The (11-20) surface of HfZrSe4 (space group R-3m) (7.4 Å film) was studied in PET-OMat-S (machine-learned potential), where its surface energy σ equals 0.22 J/m^2.

Within DFT-PBE, As substituting for Se (site 2 of 4) in MgCd4SSe4 (space group Imm2) (12.5% As) is found to have a calculated widest DOS gap near the Fermi level E_F of 0.696 eV and a calculated energy gap between occupied and unoccupied states of 0.000 eV.

A neutral Ce vacancy in Th2CeO6 (space group Immm) (36-atom cell, from the pure elements) was studied in r2SCAN+D3(BJ)-ATM (remark: doubtful: it includes the strain energy of another functional's geometry), where its E_f equals 18.56 eV.

Sulfur replacing nitrogen (site 6 of 8) in ordered Ge0.5Si2.5N4 (space group Pm) (1 in 24) was studied in DFT (r2SCAN), where its a-axis length equals 7.758 angstrom, its b lattice parameter equals 2.993 angstrom, its c lattice constant equals 7.668 angstrom, its average distance from the dopant site to its 3 nearest neighbors equals 2.147 angstrom and its relative change in mean atomic volume equals 2.575 %.

ordered Hf0.75Ti0.25N (space group Pm-3m) was studied in DFT (LDA), where its calculated band gap equals 0.00 eV.

Within DFT-PBE, LaYAl2O6 (space group R32) (remark: doubtful: the cell and its end members may not have kept one structure) is found to have a formation energy referenced to the R-3c phases of LaAlO3 and YAlO3 of 15.17 meV per atom.

A neutral germanium-on-silicon antisite defect in Si2CGe (space group P-4m2) (under -1% of biaxial strain in the (001) plane (on the ordered crystal's own axes), 32-atom cell, from the pure elements) was studied in r2SCAN+rVV10 (remark: doubtful: it includes the strain energy of another functional's geometry), where its E_f equals 0.51 eV.

Within DFT (LDA), Ni2Zn2SbAs (space group P4mm) is found to have a density of states within about 0.4 eV of the Fermi energy of 0.401 states/eV per atom.

Within DFT-PBE, V3SnO8 (space group Immm) is found to have a volume per atom of 10.7 Å³ per atom.

The (11-20) face of 6R-CaSi2 (space group R-3m) (7.7 Å film) was studied in DFT-PBEsol, where its surface energy σ equals 1.00 J/m^2.

Measurements on the (10-10) surface of GaN (P63mc) find an electron affinity of 4.06 eV ((10-10) face, scanning tunnelling spectroscopy in vacuum). The (10-10) face of GaN (11.2 Å film) was studied in DFT-PBEsol, where its electron affinity χ equals 4.25 eV.

Within MACE-MPA-0 (machine-learned potential), the (010) face of ThTi2O6 (space group C2/m) (5.7 Å film) is found to have a surface energy σ of 0.90 J/m^2.

Na3AsS4 (space group P-42_1c) was studied in DFT-PBE, where its heat of formation equals -0.77 eV per atom.

RuCoAl2 (space group P2_1) was studied in PET-OMat-S (machine-learned potential) (remark: without LO-TO splitting), where its maximum zone-center phonon frequency (no LO-TO splitting) equals 404 cm⁻¹.

The (001) face of WMo2Si6 (space group C222) (6.6 Å film) was studied in DFT-PBE, where its work function equals 4.30 eV.

Within WC, the (11-20) face of theta-TaN (space group P-6m2) (7.4 Å film) (remark: doubtful: it includes the strain energy of another functional's geometry) is found to have a surface energy σ of 3.54 J/m^2.